GeSi3Ti2(100) surface [C2, monoclinic] (film thickness 8.5 Å) was studied in PBE, where its workfunction equals 4.20 eV.
A (11-20)-oriented film of C2NbSi (thickness ≈ 8 Å, Ti substituted for the outermost Nb) was studied in r2SCAN, where its workfunction equals 3.81 eV.
Experiment gives Sn (I41/amd) a work function of 4.4 eV ((100) face). Within PBE, bct Sn(100) surface [I4/mmm, tetragonal] (film thickness 6.0 Å) is found to have a workfunction of 3.93 eV.
Measurements on GaSe (P-6m2) find a work function of 5.2 eV (ultraviolet photoemission in ultrahigh vacuum). Within PBE, GaSe(11-20) surface [P6_3/mmc, hexagonal] (film thickness 13.4 Å) is found to have a workfunction of 4.79 eV.
Within optB88-vdW, the (110) surface of MnFePdNi [P4mm] (5.7 Å film) is found to have a workfunction of 4.46 eV.
Within r2SCAN+D3(BJ)-ATM, the (010) surface of TiMoAl6 [C2/m] (5.7 Å film) is found to have a workfunction of 4.44 eV.
Within LDA, Ag2Ba2CS(11-20) surface [P-6m2, hexagonal] (film thickness 8.5 Å) is found to have a workfunction of 3.42 eV.
In experiments on MoSi2 (I4/mmm), the work function is 4.5 eV (approximate mid-value of reported values). Within vdW-DF-C09, α-MoSi2(110) surface (film thickness 11.3 Å) is found to have a workfunction of 4.18 eV.
N2TiZr(11-20) surface [R-3m, rhombohedral] (film thickness 6.2 Å) was studied in PBEsol, where its workfunction equals 2.99 eV.
A 2D form of NbS2 [R-3m, rhombohedral] (1-layer) was studied in LDA, where its workfunction equals 5.57 eV.
Within PBEsol, AlCu(110) surface [P4/mmm, tetragonal] (film thickness 7.9 Å) is found to have a workfunction of 4.51 eV.
CrMo3N4(11-20) surface [P-6m2, hexagonal] (film thickness 5.6 Å) was studied in r2SCAN (remark: doubtful), where its workfunction equals 4.26 eV.
Within PBE, RhRu(001) surface [C2/m, monoclinic] (film thickness 13.8 Å) is found to have a workfunction of 4.57 eV.
In experiments on C (P63/mmc), the work function is 4.8 eV (film, 7 layers, Kelvin probe force microscopy in ultra-high vacuum). A 2D form of graphite (C) [P6_3/mmc, hexagonal] (3L) was studied in LDA (remark: doubtful), where its workfunction equals 4.54 eV.
Li3Mg2(001) surface [C2/m, monoclinic] (film thickness 8.9 Å) was studied in PBEsol+D3(BJ), where its workfunction equals 3.18 eV.
A (0001)-oriented film of CoNi2 (t_film ≈ 12 Å, surface ∥ parent {111}_cubic) was studied in LDA, where its workfunction equals 5.29 eV.
NiSn8Zn(100) surface [C222, orthorhombic] (film thickness 12.9 Å) was studied in PBE, where its workfunction equals 4.11 eV.
In experiments on Cs (bcc, Im-3m), the work function is 2.14 eV (polycrystal, photoelectric). Within r2SCAN+D3(BJ), hcp Cs(0001) surface (film thickness 13.2 Å) is found to have a workfunction of 2.08 eV.
As measured, MoTe2 (1T' (monoclinic), P21/m) has a work function of 4.5 eV (film, UPS). A 2D form of MoTe2 [P2_1/m, monoclinic] (2L) was studied in LDA, where its workfunction equals 4.67 eV.
CNZr2(11-20) surface [R-3m, rhombohedral] (film thickness 9.8 Å) was studied in PBEsol, where its workfunction equals 3.15 eV.
AuCu3-type In3Sc(111) surface (film thickness 12.9 Å) was studied in r2SCAN, where its workfunction equals 4.11 eV.
pyrite-type CuS2(001) surface (film thickness 5.7 Å) was studied in r2SCAN+D3(BJ), where its workfunction equals 5.42 eV.
Within PBE, a (110) film of NiFe (about 9 Å thick ({100} on the underlying cubic axes), with Mn for the outermost Fe) is found to have a workfunction of 4.31 eV.
Experiment gives the (001) surface of TaC (Fm-3m) a work function of 4.3 eV ((001) face, experiment quoted from Aizawa). Within r2SCAN, the (001) surface of rock-salt TaC [Fm-3m] (8.9 Å film) is found to have a workfunction of 3.43 eV.